Computed values

Crystal; Space group; Case; Method; Result; expt.
EuRh2Si2; I4/mmm; -; DFT-PBE; "ρ 7.98 g/cm^3; energy above the convex hull of competing phases -96 meV/atom; E_coh 5.51 eV/atom; density of states at the Fermi energy 0.62 per eV per atom"; -
IrCsO4; C2/c, #15; -; DFT-HSE06; calculated band gap Eg 1.9 eV; -
TaSmON2 perovskite; -; -; DFT-PBE; formation enthalpy -1.9 eV/atom; -
TaInYb2O6; P21/c, #14; -; DFT-r2SCAN; formation enthalpy -2.9 eV/atom; -
(1 1 1)-oriented MgLa3 surface; Pm-3m, #221; -; DFT-r2SCAN; work function Φ 3.1 eV; -
antiperovskite PdCo3N; -; transition: Curie; PBE linear response, mean field; mean-field Curie temperature from linear-response theory 1103 K; -
Y2O2S; P63/mmc, #194; -; DFT-HSE06; calculated minimum vertical gap between the valence and conduction bands 4.13 eV; -
Sb2HCl5; Pm, #6; -; r2SCAN+D4; formation enthalpy -0.8 eV/atom; -
Sn2Ni2Sr; I4/mmm, #139; -; DFT-r2SCAN; calculated band gap Eg 0.0 eV; -
LiRbSiF6; F-43m, #216; -; DFT-r2SCAN; "ρ 3.25 g/cm^3; energy above the convex hull of competing phases 79 meV/atom; E_coh 4.66 eV/atom"; -
Sn3PbPd2; R3m, #160; -; DFT-r2SCAN; volume 23 Å^3/atom; -
Rb2KInH6; Fm-3m; -; G₀W₀@r2SCAN, before the exciton; calculated Eg (G0W0, no excitonic correction) 4.14 eV; -
NbGaBa2O6; Fm-3m, #225; spin-restricted; DFT-r2SCAN; "ρ 6.75 g/cm^3; E_coh 5.98 eV/atom"; -
VTlS3; P63mc, #186; -; r2SCAN+rVV10; net spin moment 0.0 μB/atom; -
MgCoSi; P4/nmm; -; derived from the RPA on formation and cohesion (on PBEsol's orbitals); RPA formation energy per Mg atom -0.98 eV; -
BiNa3O3; R-3, #148; -; DFT-PBE; "ρ 3.78 g/cm^3; energy above the convex hull of competing phases 77 meV/atom; E_coh 3.50 eV/atom"; -
NiThP2; P21/m, #11; -; DFT-r2SCAN; formation enthalpy -1.1 eV/atom; -
Cr2Al3Co3O12; P21, #4; -; r2SCAN+U; "ρ 4.83 g/cm^3; energy above the convex hull of competing phases 93 meV/atom"; -
Cs3Au3SbAs; R-3m; -; r2SCAN+rVV10; "ρ 7.18 g/cm^3; energy above the convex hull of competing phases 0 meV/atom; E_coh 3.03 eV/atom"; -
VLa3As5; P63/mcm, #193; -; DFT-r2SCAN; volume 23 Å^3/atom; -
FeYB4; Cmmm, #65; spin-restricted; DFT-r2SCAN; "ρ 5.53 g/cm^3; E_coh 6.16 eV/atom; density of states at the Fermi energy 0.218 per eV per atom"; -
K2AuAs; Cmcm; -; DFT-HSE06; volume 30 Å^3/atom; -
Nb2AcYO8; I-4, #82; -; DFT-HSE06; calculated minimum vertical gap between the valence and conduction bands 5.59 eV; -
PdBr2; C2/m, #12; -; r2SCAN+rVV10; volume 27 Å^3/atom; PdBr2 (C2/c): volume = 27.39 Å³/atom (diffraction)